Calculated properties

- epsilon-InSe [P-6m2, #187], biaxial ε_∥ = +1.5%, (0001) plane: PBE+D3(BJ) cell volume per atom 29.6 Å³ per atom
- LiInO2 [I41/amd], -3.6% biaxial strain in the (001) plane: DFT-PBEsol ε_zz (z normal to the (001) plane) 8.217 %
- SnPbSSe [Pm, #6], -1.5% [010] uniaxial strain: B3PW91 computed smallest direct gap 1.775 eV
- CdZnSSe [P3m1, #156], biaxial ε_∥ = -1%, (0001) plane: DFT-PBE ε_zz (z normal to the (0001) plane) 0.701 %
- alpha-GeTe [R3m], at 3 GPa: DFT (r2SCAN) cell volume per atom 25.9 Å³ per atom [lab value: GeTe (Fm-3m) at ambient pressure: volume = 27.16 Å³/atom (diffraction)]
- YAlN2 [R-3m, #166]: DFT-PBEsol elastic tensor component C13 97.38 GPa, elastic tensor component C33 419.3 GPa, elastic tensor component C44 107.8 GPa, VRH Poisson's ratio 0.282, polycrystalline longitudinal sound velocity 7.929 km/s, polycrystalline transverse sound velocity 4.366 km/s
- HfVSSe3 [P3m1, #156]: hybrid DFT (HSE06) total magnetic moment per atom 0.17 μB/atom
- Ta2GaAl [Pmmm, #47], (001)-plane biaxial strain: -2.25%, cell clamped out of plane: DFT-PBEsol nearest-neighbor distance averaged over all atoms 2.746 angstrom, min. Al–1NN distance 2.746 angstrom, first-shell Al bond distance (max.) 2.813 angstrom
- ZrTiO4 [Pmn21], +2% biaxial strain in the (001) plane: DFT-PBEsol first-shell O bond distance (max.) 2.071 angstrom, ε_zz (z normal to the (001) plane) -3.213 %
- Na3Fe3TiO8 [P2/m, #10]: PBE+U total magnetic moment per atom 0.33 μB/atom
- PtSSe [P-1, #2], P-1-ordered, unlike-pair fraction 54%: PBE+D3(BJ) cell volume per atom 18.7 Å³ per atom
- zincblende BP [F-43m, #216]: GFN1-xTB (tight binding) computed smallest direct gap 3.184 eV [lab value: BP (F-43m): smallest direct gap = 4.25 eV (film, photo- and electroreflectance)]
- MnHg4O5 [P3m1, #156]: PBE+U total magnetic moment per atom 0.00 μB/atom
- cubic InAs [F-43m, #216], -1.5% [111] uniaxial strain: DFT-PBEsol lowest optical phonon frequency at Γ (imaginary shown as negative) 210.3 1/cm
- SnP2 [Pa-3, #205]: DFT-PBEsol volumetric mass density 4.811 g/cm³, nearest-neighbor distance averaged over all atoms 2.320 angstrom, a-axis length 6.294 angstrom, average distance from the Sn site to its 6 nearest neighbors 2.676 angstrom
- ScGaAl2N4 [P3m1, #156], P3m1-ordered, unlike-pair fraction 30%: DFT (r2SCAN) (remark: doubtful: it includes the strain energy of another functional's geometry) energy per atom referenced to the P3m1-ordered phase with 20% unlike pairs 5.359 meV atom⁻¹
- TiHfGe2 [Cmmm, #65], P = 5 GPa: DFT (r2SCAN) (remark: doubtful) average electron speed at the Fermi level 4.521 10⁵ m/s
- Sn2GeTe3 [P-3m1], +2% biaxial strain in the (0001) plane, other dimensions held: MS2 E_strain 6.584 meV atom⁻¹, average in-plane normal stress (+ tensile, − compressive) 1.771 GPa
- Hg4SSe3 [Cm, #8]: MACE-MPA-0 (machine-learned potential) cell volume per atom 30.1 Å³ per atom
- ZrSiC2 [P3m1]: PET-OMat-S (machine-learned potential) cell volume per atom 13.5 Å³ per atom
- BaSrSb4O12 [P2/m, #10]: PBE0@PBE computed smallest direct gap 5.553 eV
- IrNiAs [P4/nmm]: LAK (remark: doubtful) electronic density of states near the Fermi level (within about 0.2 eV) 0.126 states/eV per atom
- NbSiC2 [R3m, #160]: DFT-PBE cell volume per atom 12.4 Å³ per atom
- Ge3SiO8 [Cmmm, #65], biaxial ε_∥ = +0.5%, (001) plane: TASK electron effective mass m* 0.34 m₀